DFT results

GW (G0W0@PBE) run on C2N2S (Pbca), +3% biaxial strain in the (100) plane, other dimensions held finished: computed band gap = 7.0 eV
r2SCAN run on ordered Cs0.5Li0.5Te0.5Se0.5 (P3m1) finished: volume = 37 Å³ per atom
SevenNet-0+D3(BJ) (machine-learned potential) run on C4H6I2N2Zn (Cmcm), at a pressure of 0.5 GPa finished: volume = 15 Å³ per atom [experiment: C4H6I2N2Zn (Cmcm) at ambient pressure: volume = 17.37 Å³/atom (220 K, diffraction)]
rVV10 run on C6H6O7 (P212121) finished: volume = 9 Å³ per atom [experiment: volume = 9.64 Å³/atom (292 K, diffraction)]
r2SCAN run on yttrium copper germanide Y3Cu4Ge4 (Immm), +3% axial strain in the [001] direction finished: energy relative to the unstrained cell = 8.863 meV/atom, uniaxial stress, positive in tension = 5.232 GPa
AM05 run on Mo3Co4Sn2 (P-3m1) finished: net moment = 0.6 μB per atom
PBEsol run on ordered MgSi0.25Ge0.75P0.5As1.5 (P1), +0.75% axial strain in the [001] direction finished: volume = 24 Å³ per atom
TASK run on vanadium molybdenum oxide V2MoO8 (Cmm2) finished: mean electron mass = 1.04 electron masses